First-principles data

GW (G0W0@r2SCAN) gives CaMg$_2$Ga$_2$N$_4$ in Cm, no. 8 (same cell size and shape as CaMg$_2$Al$_2$N$_4$) a calculated direct gap E$_g$,dir of 3.270 eV. HSE predicts that NbC in P-62m has a calculated energy gap of 0.00 eV. When NbC (Fm-3m) is measured, the band gap is 0 eV (a metal, no gap). r²SCAN gives In$_2$SnO$_5$ in Cmcm, no. 63 an electron band mass of 0.23 m_0. GGA-PBEsol predicts that Al$_6$P$_5$As in C222, no. 21 (under 2 GPa pressure) (remark: without LO-TO splitting) has a highest Γ-point phonon frequency of 452 1/cm. r2SCAN+rVV10 gives PdNiCu4 in P4/mmm a volume of 11.7 A^3/atom. vdW-DF3-opt1 gives Ag$_2$MgSnS$_3$Se in Cm, no. 8 a formation enthalpy of -0.58 eV atom⁻¹. GGA-PBEsol gives ScAgS$_2$ in P$\bar{4}$2$_1$m, no. 113 (remark: doubtful) an average high-frequency dielectric constant of 10.97 and an orientationally averaged refractive index in the long-wavelength limit of 3.312. r²SCAN predicts that ScRh$_2$NiB in P4/mmm, no. 123 has a lowest optical phonon frequency at Γ (imaginary shown as negative) of 102.8 1/cm. r²SCAN gives LiMgPtSn in F$\bar{4}$3m, no. 216 a N(E) within ~0.2 eV of E$_F$ of 0.260 states/eV per atom, a Fermi velocity averaged over the Fermi surface of 10.14 10⁵ m/s, a polarization-averaged intraband plasma energy of 6.639 eV and a ρ × λ (directional average) of 11.89 10⁻¹⁶ Ω m². r²SCAN predicts that rock-salt CdS in Fm-3m (+2% biaxial strain in the (001) plane) has an elastic strain energy of 6.290 meV atom⁻¹ and a mean in-plane stress (negative in compression) of 2.588 GPa. GGA-PBEsol gives ordered Zn$_2$PI$_{0.5}$Br$_{0.5}$ in I$\bar{4}$, no. 82 a static dielectric constant ε$_0$ of 13.7. GGA-PBEsol gives LaZrBi in P4/nmm, no. 129 a N(E) within ~0.4 eV of E$_F$ of 1.001 states/eV per atom.